hP16-tungsten triboride / r2SCAN / density 9.81 g/cc / energy relative to the most stable decomposition products 11 meV/atom / cohesive energy (E_coh) 6.94 eV/atom / N(EF) 0.06 per eV per atom
orthorhombic ZrPbS₃ in No. 62 / HSE06 / calculated E_gap 1.49 eV
orthorhombic Pt₃Mg₃Ge₂Sb in No. 44 / r2SCAN / density 8.90 g/cc / energy relative to the most stable decomposition products 34 meV/atom / cohesive energy (E_coh) 4.27 eV/atom / N(EF) 0.40 per eV per atom
monoclinic NbBr₂F in No. 12 / r2SCAN+rVV10 / volume 23.6 Å3/atom
Ba(N3)Cl in P21/m / HSE06 / volume 19.7 Å3/atom
rhombohedral GaMo₈Hf in No. 166, wavelength: 633, thickness: 10 / r2SCAN / lowest principal plasma energy 3.07 eV / reflectance (633 nm) 62 % / plasmonic FOM (−Re ε/Im ε) at 633 nm 0.00 / lightness in CIE L*a*b* colour space 82 / a* 1 / CIE 1976 colour parameter b* 1
tetragonal aluminum tantalate (AlTaO₄) in No. 113 / r2SCAN, of the electrons alone, at long wavelengths / refractive index (RI) 2.081 / birefringence δ 0.048
KAuS in Cmcm / HSE06 / calculated lowest direct bandgap 3.25 eV
Cs2ThO3 in C2/m / r2SCAN / magnetization M 0.00 Bohr magnetons per atom
rhombohedral GeAsH in No. 160 / at 0 K, PBEsol / largest component of the clamped Pockels tensor 11.08 pm/V / highest clamped EO figure of merit n³r 89.9 pm/V / largest clamped electro-optic figure of merit n³r/ε with ε along the field 22.18 pm/V
tetragonal CoCaAsF in No. 129 / r2SCAN / volume 15.4 Å3/atom
tetragonal AgTlSe in No. 129 / r2SCAN+rVV10 / volume 25.0 Å3/atom [experiment: AgTlSe (Pnma): volume = 25.11 Å³/atom (diffraction)]
rhombohedral Zr₂CCl₂ in No. 166 / r2SCAN+rVV10 / density 4.81 g/cc / cohesive energy (E_coh) 6.25 eV/atom / N(EF) 0.282 per eV per atom
hexagonal BiNiHf in No. 186 / r2SCAN / volume 19.5 Å3/atom
orthorhombic Zn₂NBr in No. 33 / r2SCAN+rVV10 / volume 17.6 Å3/atom
cubic zirconium diselenide (ZrSe₂) in No. 227 / r2SCAN with independent particles and r2SCAN's gap, at long wavelengths / zero-frequency birefringence at the independent-particle level 0.000 / static refractive index in the independent-particle approximation 3.46